Computed values

compound, space group, case, method, remark, ionization energy [eV], experiment
monoclinic ordered Sb2S1.5Te1.5(010), Cm, 8.2 Å thick film, PBEsol, -, 4.98, -
monoclinic ordered Ga0.5Al0.5As(010), Cm, 6.0 Å thick film, r2SCAN, -, 5.65, -
trigonal ordered In0.5Ga0.5Se, P3m1, "free-standing 2D crystal, number of layers: 2", r2SCAN+D3(BJ), doubtful, 6.04, -
Ga2O3, -, "(100) thin film, ≈12-Å-thick layer", r2SCAN, -, 7.34, -
orthorhombic GeS, -, "free-standing 2D crystal, number of layers: 3", r2SCAN, -, 5.10, "GeS (orthorhombic (GeS-type, Pnma)): ionisation energy = 5.7 eV (photoemission)"
HfSSe, P3m1, "sheet, 2 layers", HSE06, doubtful, 6.15, -
trigonal SiSSe, P3m1, "free-standing 2D crystal, layer number N = 1", PBE+D3(BJ), doubtful, 5.56, -
trigonal ordered Ga0.5Al0.5N(11-20), P3m1, 7.9 Å thick film, HSE06@PBE, -, 6.57, -
PtS2, -, sheet, PBE, -, 6.38, -
karrooite (MgTi2O5), Cmcm, "(001) surface, 15.0 Å film", PBEsol, -, 6.11, -
ordered Zr0.75Ti0.25S2, -, free-standing 2D crystal, PBEsol, -, 6.20, -
GeSiO4, P21/c, "(001) surface, 9.4 Å film", PBE, -, 7.13, -
zircon (ZrSiO4), -, "(110) facet, 9.4 Å thick film", RPBE, -, 7.52, -
galena (PbS), -, "(001) facet, 14.9 Å thick film", revTPSS, -, 4.31, PbS (Fm-3m): ionisation energy = 5 eV (photoemission threshold)
Al2O3, -, "(100) thin film, ≈12-Å-thick layer", HSE06@PBE, -, 8.28, -
BaAg2SnS4, I222, "(001) surface, 8.3 Å film", PBE, -, 5.30, -
monoclinic HfSiO4(001), P2_1/c, 10.0 Å thick film, HSE06@PBE, -, 7.16, -
CdTeMoO6, P-421m, "sheet, 2 layers", PBE, -, 7.95, -
orthorhombic Cd3SSeTe(100), Imm2, 6.6 Å thick film, r2SCAN, -, 5.61, -
Pb2SSe, R-3m, "(11-20) surface, 8.6 Å film", MS2, -, 4.71, -
trigonal ordered In0.5Ga0.5Sb(11-20), P3m1, 4.5 Å thick film, HSE03, -, 5.35, -
Sn3Se4S2, P-1, "sheet, 2 layers", PBE+D3(BJ), -, 6.13, -
Mg2SnO4, Pbam, "(010) surface, 9.8 Å film", PBE, -, 6.76, -
InGaS2, P3m1, "sheet, 3 layers", HSE06@PBE, doubtful, 6.19, -
monoclinic ordered Sn0.5Ge0.5Sb2Te4, C2/m, "free-standing 2D crystal, number of layers: 2", rev-vdW-DF2, -, 4.81, -
PbZn3Si2Cl18, -, free-standing 2D crystal, LDA, -, 7.67, -
CaCl2-type CaBr2(001), Pnnm, 10.8 Å thick film, PBEsol, -, 6.45, -
rhombohedral Y2O3(0001), R-3c, 15.2 Å thick film, HSE06@PBE, -, 4.71, -
monoclinic Li3Na3Cl4I2(110), P2/m, 6.9 Å thick film, PBE, -, 5.93, -
ordered Al0.25In0.75Se, -, "Sn replacing In (site 2 of 3) in a sheet, 1 of 9 replaced", HSE06, doubtful, 5.01, -
tetragonal ordered Hf0.5Zr0.5O2(110), I4_1/a, 3.6 Å thick film, PBE0@PBE, -, 7.64, -
monoclinic NbTaO5(010), Cm, 3.8 Å thick film, PBEsol, -, 6.76, -